Simulation summary

Q: What does LAK give for silver indium gallium antimonide (Ag3In3GaSb) [Pm, No. 6] (remark: doubtful: it includes the strain energy of another functional's geometry)?
A: The formation energy is 0.14 eV/atom.

Task: estimate the r²SCAN+rVV10 result for TiRu3Al6 [Amm2] (remark: doubtful: it includes the strain energy of another functional's geometry).
Answer: formation energy -0.60 eV/atom

Q: What does r²SCAN give for Mg2Cd2Se3Te [P3m1, No. 156]?
A: The formation energy is -1.01 eV/atom.

Task: estimate the PET-OMat-S (machine-learned potential) result for tin niobium molybdenum sulfide (Sn2NbMo2S10) [P-3m1, No. 164] (remark: doubtful: it includes the strain energy of another functional's geometry).
Answer: formation energy -0.50 eV/atom

Q: What does GGA-PBE give for lead mercury zinc sulfide (PbHg2Zn2S5) [Imm2, No. 44]?
A: The formation energy is -0.41 eV/atom.

Task: estimate the GGA-PBEsol result for intermetallic RuCoAl2 [I4_1/amd, No. 141].
Answer: formation energy -0.63 eV/atom

Task: estimate the DFT-LDA result for AgMgBO3 [P6_3/mmc, No. 194] (remark: doubtful: it includes the strain energy of another functional's geometry).
Answer: formation energy -2.12 eV/atom

Measurements on HfTiO4 (orthorhombic alpha-PbO2 type, disordered, Pbcn) find a formation enthalpy of -2034 kJ/mol (powder, 298 K, oxide-melt solution calorimetry with tabulated oxide enthalpies).
Task: estimate the GGA-PBEsol result for hafnium titanium oxide (HfTiO4) [P4/nbm, No. 125] (started as Pban).
Answer: formation energy -3.38 eV/atom

Task: estimate the MACE-MPA-0 (machine-learned potential) result for hafnium tungsten carbide (Hf2WC3) [I4/mmm, No. 139].
Answer: formation energy -0.63 eV/atom

Task: estimate the r²SCAN result for MoSiC2 [P6_3mc, No. 186] (remark: doubtful: it includes the strain energy of another functional's geometry).
Answer: formation energy 0.21 eV/atom

Task: estimate the GGA-PBE result for intermetallic RuCoPtNi [Pmmm, No. 47].
Answer: formation energy 0.09 eV/atom

Task: estimate the PET-OMat-S (machine-learned potential) result for intermetallic Ti3W3Ru7 [R3m, No. 160].
Answer: formation energy 0.01 eV/atom

Q: What does GGA-PBE give for ZrSi3O8 [P2/m, No. 10]?
A: The formation energy is -2.64 eV/atom.

Task: estimate the MACE-MPA-0 (machine-learned potential) result for Ca3PTaO7 [I4mm] (remark: doubtful: it includes the strain energy of another functional's geometry).
Answer: formation energy -2.66 eV/atom

Task: estimate the GGA-PBE result for In6WO12 [R-3] (remark: doubtful: it includes the strain energy of another functional's geometry).
Answer: formation energy -1.66 eV/atom

Task: estimate the r²SCAN result for Cs2SBrF6 [Fm-3m, No. 225].
Answer: formation energy -1.98 eV/atom

Task: estimate the r²SCAN result for zinc indium selenide (ZnIn2Se4) [Aem2, No. 39] (remark: doubtful: it includes the strain energy of another functional's geometry).
Answer: formation energy -0.74 eV/atom

As measured, PtNi (P4/mmm) has a formation enthalpy of -19 kJ/mol (298 K, calorimetry).
Task: estimate the GGA-PBEsol result for intermetallic PtNi [P-3m1, No. 164].
Answer: formation energy 0.06 eV/atom

Q: What does GGA-PBEsol give for a nanosheet of TaMoSe2S2?
A: The formation energy is -0.88 eV/atom.

Task: estimate the DFT-LDA result for MgCdInGa3O8 [R3m, No. 160] (remark: doubtful: it includes the strain energy of another functional's geometry).
Answer: formation energy -2.04 eV/atom

Q: What does GGA-PBE give for tungsten rhenium telluride (WReTe4) [P-6m2, No. 187] (remark: doubtful: it includes the strain energy of another functional's geometry)?
A: The formation energy is 0.17 eV/atom.

Task: estimate the PBE+D3(BJ) result for Cu5S4Te [Cm, No. 8] (remark: doubtful: it includes the strain energy of another functional's geometry).
Answer: formation energy -0.16 eV/atom

Q: What does GGA-PBE give for intermetallic TaVW2 [P2/m, No. 10]?
A: The formation energy is -0.05 eV/atom.

Task: estimate the r²SCAN result for Cu2NiS3 [P-6m2] (remark: doubtful: it includes the strain energy of another functional's geometry).
Answer: formation energy -0.28 eV/atom

Task: estimate the GGA-PBE result for yttrium tantalum copper silicide (YTaCu2Si4) [P4mm, No. 99] (remark: doubtful: it includes the strain energy of another functional's geometry).
Answer: formation energy -0.36 eV/atom

Task: estimate the r²SCAN result for Cd6S3Se2Te [P3m1] (remark: doubtful: it includes the strain energy of another functional's geometry).
Answer: formation energy -0.71 eV/atom

Q: What does DFT-LDA give for ScIn2P2As [P-6m2, No. 187]?
A: The formation energy is -0.23 eV/atom.

Task: estimate the DFT-LDA result for calcium hafnium oxide (CaHf2O5) [Cmcm, No. 63].
Answer: formation energy -3.83 eV/atom

Q: What does GGA-PBE give for hafnium tantalum selenide (HfTaSe4) [P2/m, No. 10] (remark: doubtful: it includes the strain energy of another functional's geometry)?
A: The formation energy is -1.03 eV/atom.

Q: What does r²SCAN give for indium gallium antimonide (InGaSb2) [R-3m, No. 166]?
A: The formation energy is 0.02 eV/atom.

Q: What does GGA-PBEsol give for SrYCoO4 [Cmcm] (Amm2 order with 78% unlike pairs)?
A: The formation energy is -2.46 eV/atom.

Q: What does MS2 give for zirconium niobium nitride (Zr2NbN3) [P-3m1, No. 164] (remark: doubtful: it includes the strain energy of another functional's geometry)?
A: The formation energy is -1.61 eV/atom.